Computed values

crystal & space group & system & theory & remark & result & measured \\
\hline
V2Ga3 & C2/m & - & TASK & - & average DOS within approximately ±0.2 eV of the Fermi level 0.344 states/eV per atom & - \\
BaCuGe & P$\bar{6}$m2, hexagonal & - & WC & - & average DOS within approximately ±0.2 eV of the Fermi level 0.813 states/eV per atom; average v$_F$ 3.575 10⁵ m/s & - \\
Lu$_2$Pd$_2$PBiO$_2$ & P4mm, tetragonal & in the La$_2$Pd$_2$PBiO$_2$ lattice & GGA-PBEsol & - & average DOS within approximately ±0.2 eV of the Fermi level 0.613 states/eV per atom & - \\
Al & Fm-3m & -3.6% uniaxial strain along [111] & PBEsol+D3 & - & average DOS within approximately ±0.2 eV of the Fermi level 0.371 states/eV per atom; average v$_F$ 14.86 10⁵ m/s; direction-averaged Drude plasma frequency 12.43 eV; Drude plasma frequency for light polarized in the basal plane 12.63 eV; Drude plasma energy ħω_p along the c axis 12.01 eV; ρ × λ (directional average) 5.059 10⁻¹⁶ Ω m² & unstrained Al (Fm-3m): plasma energy = 12.5 eV (298 K, intraband Drude strength, optical), plasma energy = 15 eV, product of resistivity and mean free path = 7.6 10⁻¹⁶ Ω m² (single crystal, by Fuchs' model, residual resistivity against thickness); unstrained Al (fcc, Fm-3m): plasma energy = 14.75 eV (optical) \\
V$_7$Pt & I4/mmm, tetragonal & - & HSE & - & average DOS within approximately ±0.2 eV of the Fermi level 0.500 states/eV per atom; modulus of rigidity (Hill average) 74.06 GPa; polycrystalline Young's modulus (Hill) 200.8 GPa; elastic tensor component C$_{11}$ 314.4 GPa; elastic tensor component C$_{12}$ 220.4 GPa; elastic tensor component C$_{13}$ 156.0 GPa & - \\
TaMoRuPt & Pmmm, orthorhombic & - & GGA-PBEsol & - & average DOS within approximately ±0.2 eV of the Fermi level 0.729 states/eV per atom; average v$_F$ 5.713 10⁵ m/s; modulus of rigidity (Hill average) 137.7 GPa; polycrystalline Young's modulus (Hill) 356.7 GPa; direction-averaged Drude plasma frequency 7.060 eV; ρ × λ (directional average) 6.511 10⁻¹⁶ Ω m² & - \\
NiCu$_2$In$_4$ & R$\bar{3}$m, rhombohedral & - & LDA (VWN) & - & average DOS within approximately ±0.2 eV of the Fermi level 0.431 states/eV per atom & - \\
Ge2SSeTe2 & P3m1 & keeping the Sn2SSeTe2 lattice & HSE & - & average DOS within approximately ±0.2 eV of the Fermi level 0.755 states/eV per atom & - \\
Zr$_2$Ti$_2$GeSi & P4mm, tetragonal & - & GGA-PBEsol & - & average DOS within approximately ±0.2 eV of the Fermi level 0.863 states/eV per atom & - \\
ScZr$_2$Al & P4/mmm, tetragonal & - & DFT-LDA & - & average DOS within approximately ±0.2 eV of the Fermi level 1.151 states/eV per atom; average v$_F$ 2.523 10⁵ m/s; modulus of rigidity (Hill average) 42.00 GPa; polycrystalline Young's modulus (Hill) 109.6 GPa; elastic tensor component C$_{11}$ 140.5 GPa; elastic tensor component C$_{12}$ 63.71 GPa & - \\
HfNiP & P-6m2 & +2.4% biaxial strain in the (0001) plane, other dimensions held & HSE & - & average DOS within approximately ±0.2 eV of the Fermi level 0.446 states/eV per atom; average v$_F$ 5.112 10⁵ m/s; total energy per atom referenced to zero strain 26.17 meV/atom; avg. in-plane stress (+ = tension) 11.44 GPa & - \\
CaAgGa$_2$Ge & I4mm, tetragonal & - & HSE & doubtful: the k-mesh, or the interpolation on it, may be too coarse & average DOS within approximately ±0.2 eV of the Fermi level 0.204 states/eV per atom & - \\
FeTaF$_6$ & Fm$\bar{3}$m, cubic & under uniaxial strain of +2% in the [001] direction & TM & - & average DOS within approximately ±0.2 eV of the Fermi level 0.582 states/eV per atom; spin polarization near the Fermi level -100 %; largest single-site spin moment (m$_{max}$) 3.436 μB & - \\
TiSe & P-6m2 & - & r2SCAN+rVV10 & - & average DOS within approximately ±0.2 eV of the Fermi level 0.192 states/eV per atom; average v$_F$ 2.256 10⁵ m/s & - \\
Zr$_2$AlC MAX phase & P6$_3$/mmc, hexagonal & - & rMS-RPBEl & - & average DOS within approximately ±0.2 eV of the Fermi level 0.310 states/eV per atom & - \\
SrAu$_2$Zn & R$\bar{3}$m, rhombohedral & in the SrRh$_2$Zn lattice & HSE03+SOC & - & average DOS within approximately ±0.2 eV of the Fermi level 0.366 states/eV per atom; average v$_F$ 8.017 10⁵ m/s & - \\
Ta$_3$Si & Pm$\bar{3}$m, cubic & - & HSEsol & - & average DOS within approximately ±0.2 eV of the Fermi level 0.655 states/eV per atom; average v$_F$ 4.117 10⁵ m/s & - \\
Mg5Ag & R32 & - & r²SCAN & - & average DOS within approximately ±0.2 eV of the Fermi level 0.276 states/eV per atom; direction-averaged Drude plasma frequency 6.197 eV; Drude plasma frequency for light polarized in the basal plane 5.999 eV; Drude plasma energy ħω_p along the c axis 6.573 eV; ρ × λ (directional average) 14.39 10⁻¹⁶ Ω m²; resistivity–mean free path product in the basal plane 15.10 10⁻¹⁶ Ω m² & - \\
Mn$_2$AlB$_2$ MAB phase & Cmmm, orthorhombic & under uniaxial strain of +2% in the [100] direction & r²SCAN & - & average DOS within approximately ±0.2 eV of the Fermi level 0.321 states/eV per atom; spin polarization near the Fermi level 55.59 %; largest single-site spin moment (m$_{max}$) 0.529 μB; total energy per atom referenced to zero strain 3.864 meV/atom; uniaxial stress (tension positive) 7.242 GPa & unstrained Mn2AlB2 (Cmmm): ordered moment = 0.71 μB (for Mn, at 1.6 K, by neutron diffraction) \\
AgAuS$_2$ & C2/m, monoclinic & under uniaxial strain of +1% in the [100] direction & DFT-LDA & - & average DOS within approximately ±0.2 eV of the Fermi level 0.171 states/eV per atom; average v$_F$ 4.737 10⁵ m/s; total energy per atom referenced to zero strain 0.136 meV/atom; uniaxial stress (tension positive) 0.279 GPa & - \\
Dy$_2$CuAu & Fm$\bar{3}$m, cubic & +4.5% [110]/[001] shear strain & optPBE-vdW & - & average DOS within approximately ±0.2 eV of the Fermi level 4.500 states/eV per atom; average v$_F$ 0.876 10⁵ m/s; spin polarization near the Fermi level -86.25 %; largest single-site spin moment (m$_{max}$) 4.524 μB; total energy per atom referenced to zero strain 4.891 meV/atom; σ$_{shear}$ 1.487 GPa & - \\
TiW2C2 & Immm & - & HSE12s+SOC & - & average DOS within approximately ±0.2 eV of the Fermi level 0.345 states/eV per atom & - \\
CaAuAlSi2 & I-4m2 & - & DFT-LDA & - & average DOS within approximately ±0.2 eV of the Fermi level 0.240 states/eV per atom & - \\
MgLu3O & Pm-3m & +1% biaxial strain in the (111) plane & HSE & - & average DOS within approximately ±0.2 eV of the Fermi level 0.460 states/eV per atom; total energy per atom referenced to zero strain 2.115 meV/atom; avg. in-plane stress (+ = tension) 1.564 GPa & - \\
CaHfTiPt$_2$ & I$\bar{4}$m2, tetragonal & - & rVV10 & - & average DOS within approximately ±0.2 eV of the Fermi level 0.619 states/eV per atom & - \\
Zr2AgAl & P4/mmm & +1.5% uniaxial strain along [110] & r2SCAN+SOC & doubtful: the average over energy may be far from the value at the Fermi level itself, and can even change the other way & average DOS within approximately ±0.2 eV of the Fermi level 0.798 states/eV per atom & - \\
Zr3SSeTe4 & P3m1 & +2% isotropic strain within the (0001) plane & HSE03+SOC & - & average DOS within approximately ±0.2 eV of the Fermi level 0.111 states/eV per atom & - \\
LaCr$_2$Si$_2$C & P4/mmm, tetragonal & under uniaxial strain of -1% in the [001] direction & rMS-RPBEl & - & average DOS within approximately ±0.2 eV of the Fermi level 0.544 states/eV per atom; total energy per atom referenced to zero strain 1.253 meV/atom; uniaxial stress (tension positive) -2.852 GPa & - \\
Hf2ZrSeTe5 & P3m1 & at 8 GPa & HSE06+D3(BJ) & - & average DOS within approximately ±0.2 eV of the Fermi level 0.230 states/eV per atom & - \\
Ti4IrZn3 & P4/mmm & - & GGA-PBEsol & - & average DOS within approximately ±0.2 eV of the Fermi level 0.806 states/eV per atom; modulus of rigidity (Hill average) 47.62 GPa; polycrystalline Young's modulus (Hill) 129.3 GPa; elastic tensor component C$_{11}$ 260.2 GPa; elastic tensor component C$_{12}$ 60.49 GPa; elastic tensor component C$_{13}$ 137.8 GPa & - \\
HfTiN$_2$ & I4$_1$/amd, tetragonal & in the HfZrN$_2$ lattice & r²SCAN & - & average DOS within approximately ±0.2 eV of the Fermi level 0.431 states/eV per atom & - \\
Ti4AgAl5 & P4/mmm & - & HSE03 & - & average DOS within approximately ±0.2 eV of the Fermi level 0.522 states/eV per atom & - \\